Simulation summary

Task: estimate the r2SCAN result for BaV₄O₁₀ (C2/m).
Answer: net magnetic moment 0.00 μB/atom

Q: What does r2SCAN give for the (111) pyrochlore La₂Ir₂O₇ surface?
A: The surface energy is 1.14 J/m2.

Task: estimate the r2SCAN result for ordoñezite (ZnSb₂O₆).
Answer: formation energy -1.60 eV/atom

Q: What does r2SCAN give for NaCa₃GeSe₃ (I4̄3m)?
A: The bulk modulus is 40 GPa.

Q: What does r2SCAN+rVV10 give for TlErZnS₃ (R3̄m) (remark: 4f moments left out)?
A: The net magnetic moment is 0.00 μB/atom.

Q: What does r2SCAN+rVV10 give for TlGeAsO₆ (P321)?
A: The density is 7.71 g/cm³, the energy above competing phases is 57 meV/atom and the cohesive energy is 4.31 eV/atom.

Q: What does r2SCAN give for La₂O₃ (R3̄m)?
A: The volume is 16.4 Å³/atom.
In experiments on La2O3 (Ia-3), the volume is 18.62 Å³/atom (diffraction).

Task: estimate the HSE06+D3 result for HgCdZn(SH)S₂Cl (P2₁/m).
Answer: volume 21.7 Å³/atom